Calculated properties

DFT (PBEsol) run on AlB2-type chromium diboride finished: G = 197 GPa, E-modulus = 477 GPa; vs experiment: shear modulus = 175 GPa (single crystal, 300 K, rectangular parallelepiped resonance), Young's modulus = 540 GPa
DFT (r2SCAN) run on Bi14Mo5O36 (space group C2), neutral O-site vacancy finished: net moment change per monovacancy (ΔM_vac) = 0.00 Bohr magnetons
DFT (r2SCAN) run on Ni5B2 (space group C2/c), P interstitial (remark: with one B atom pushed out of its site) finished: lattice volume expansion due to a single phosphorus interstitial = 13.8 Å³
DFT (r2SCAN) run on Ir2Pt(0001) (space group P-3m1) finished: surface energy σ = 1.95 J/m^2
DFT (r2SCAN) run on δ-NiIn(221), no spin finished: surface energy σ = 1.19 J/m^2
r²SCAN+rVV10 run on PbTbCuSe3 (space group Pnma) (remark: 4f moments left out) finished: net magnetization = 0.00 μ_B/atom
DFT (r2SCAN) run on La3Ta2N6 (space group I4/mmm) finished: volume per atom = 15.2 Å³ per atom; vs experiment: volume = 15.38 Å³/atom (293 K, diffraction)
r²SCAN+rVV10 run on AuSbTe (space group C2/c), (110) surface finished: surface energy σ = 0.40 J/m^2